Crystal & Space group & System & Functional & Result & measured \\
\hline
Ca2MgPt4Ge3 & P-4m2 & - & DFT (r2SCAN) & lattice constant a 4.209 angstrom; unit-cell parameter c 10.68 angstrom; density ρ 9.681 g/cc; nearest-neighbor distance averaged over all atoms 2.637 angstrom; shortest Ge–neighbor distance in the first coordination shell 2.428 angstrom; maximum distance from Ge to its first-shell neighbors 2.595 angstrom & - \\
WAg & Pm-3m & P = 3 GPa & DFT (r2SCAN) & lattice constant a 3.184 angstrom; density ρ 15.01 g/cc; nearest-neighbor distance averaged over all atoms 2.757 angstrom; shortest W–neighbor distance in the first coordination shell 2.757 angstrom; maximum distance from W to its first-shell neighbors 2.757 angstrom; volume change -1.325 % & - \\
C5FeO5 & C2/c & P = 2 GPa & HSE06+D3 & lattice constant a 11.23 angstrom; lattice constant b 6.463 angstrom; unit-cell parameter c 8.845 angstrom; density ρ 2.136 g/cc; nearest-neighbor distance averaged over all atoms 1.201 angstrom; shortest Fe–neighbor distance in the first coordination shell 1.773 angstrom & C5FeO5 (C2/c): a = 11.71, b = 6.8, c = 9.28 Å (X-ray diffraction, on the paper's own axes) \\
Pb3SnSeTe2S & Pmm2 & 62% unlike-species pairs, Pmm2 ordering & hybrid DFT (HSE06) & lattice constant a 4.401 angstrom; lattice constant b 6.276 angstrom; unit-cell parameter c 9.244 angstrom; density ρ 7.198 g/cc; nearest-neighbor distance averaged over all atoms 2.987 angstrom & - \\
Y3Sc2SiTe5 & C2/m & +0.8% biaxial strain in the (010) plane & DFT (r2SCAN) & lattice constant a 13.65 angstrom; lattice constant b 5.983 angstrom; unit-cell parameter c 8.558 angstrom; density ρ 5.134 g/cc; nearest-neighbor distance averaged over all atoms 2.911 angstrom; shortest Si–neighbor distance in the first coordination shell 2.763 angstrom & - \\
YHfFe2CGe2 & Cm & P = 7.5 GPa & DFT (r2SCAN) & lattice constant a 10.23 angstrom; lattice constant b 3.774 angstrom; unit-cell parameter c 6.495 angstrom; density ρ 8.959 g/cc; nearest-neighbor distance averaged over all atoms 2.106 angstrom; shortest Y–neighbor distance in the first coordination shell 2.540 angstrom & - \\
tristrontium dinitride & C2/m & +3% uniaxial deformation along [100] & DFT (r2SCAN) & lattice constant a 16.42 angstrom; lattice constant b 4.019 angstrom; unit-cell parameter c 9.984 angstrom; density ρ 4.481 g/cc; nearest-neighbor distance averaged over all atoms 2.567 angstrom; shortest N–neighbor distance in the first coordination shell 2.529 angstrom & - \\
InGa4AlN6 & P3 & - & DFT (r2SCAN) & lattice constant a 5.601 angstrom; unit-cell parameter c 5.235 angstrom; density ρ 5.893 g/cc; nearest-neighbor distance averaged over all atoms 1.938 angstrom; shortest In–neighbor distance in the first coordination shell 2.141 angstrom; maximum distance from In to its first-shell neighbors 2.174 angstrom & - \\
cubic double perovskite ScPb2TaO6 & - & P = 3 GPa & hybrid DFT (HSE06) & lattice constant a 8.085 angstrom; density ρ 9.253 g/cc; nearest-neighbor distance averaged over all atoms 2.159 angstrom; shortest Ta–neighbor distance in the first coordination shell 1.972 angstrom; maximum distance from Ta to its first-shell neighbors 1.972 angstrom; volume change -1.656 % & ScPb2TaO6 (Fm-3m) at ambient pressure: a = 8.136 Å (powder X-ray diffraction) \\
C4H20Cl6Ir2O6 & P-1 & (001) in-plane biaxial strain of +1.6% & r2SCAN+D3(BJ) & lattice constant a 7.213 angstrom; lattice constant b 7.501 angstrom; unit-cell parameter c 8.432 angstrom; density ρ 2.989 g/cc; nearest-neighbor distance averaged over all atoms 1.289 angstrom; shortest H–neighbor distance in the first coordination shell 0.978 angstrom & C4H20Cl6Ir2O6 (P-1): a = 7.144, b = 7.488, c = 8.636 Å (single crystal, 100 K, single-crystal X-ray diffraction, on the paper's own axes) \\
TiPt3S4Se4 & P3m1 & P = 1 GPa & r2SCAN+D3(BJ) & lattice constant a 3.603 angstrom; unit-cell parameter c 21.02 angstrom; density ρ 7.570 g/cc; nearest-neighbor distance averaged over all atoms 2.457 angstrom; ⟨d⟩ from the Ti site to its 6 NNs 2.465 angstrom & - \\
V2Ru & P-3m1 & - & DFT (r2SCAN) & lattice constant a 4.210 angstrom; unit-cell parameter c 5.155 angstrom; density ρ 8.517 g/cc; nearest-neighbor distance averaged over all atoms 2.556 angstrom & - \\
Ti2Co4CuRh & P4/mmm & P = 2.5 GPa & DFT-PBEsol & lattice constant a 3.627 angstrom; unit-cell parameter c 14.02 angstrom; density ρ 8.963 g/cc; nearest-neighbor distance averaged over all atoms 2.502 angstrom; shortest Cu–neighbor distance in the first coordination shell 2.478 angstrom; maximum distance from Cu to its first-shell neighbors 2.565 angstrom & - \\
Ni3S & C2/m & P = 10 GPa & DFT (r2SCAN) & lattice constant a 7.782 angstrom; lattice constant b 3.427 angstrom; unit-cell parameter c 6.808 angstrom; density ρ 7.812 g/cc; nearest-neighbor distance averaged over all atoms 2.176 angstrom; shortest Ni–neighbor distance in the first coordination shell 2.146 angstrom & - \\
TaNbN2 & Imm2 & -3% biaxial strain in the (001) plane & DFT-PBEsol & lattice constant a 2.801 angstrom; lattice constant b 2.802 angstrom; unit-cell parameter c 10.38 angstrom; density ρ 12.31 g/cc; nearest-neighbor distance averaged over all atoms 2.160 angstrom; shortest N–neighbor distance in the first coordination shell 2.156 angstrom & - \\
LaCe2Sn3Bi6 & C2/m & - & DFT (r2SCAN) & lattice constant a 11.72 angstrom; lattice constant b 7.097 angstrom; unit-cell parameter c 8.454 angstrom; density ρ 9.604 g/cc; nearest-neighbor distance averaged over all atoms 3.362 angstrom; β (conventional cell) 94.04 degrees & - \\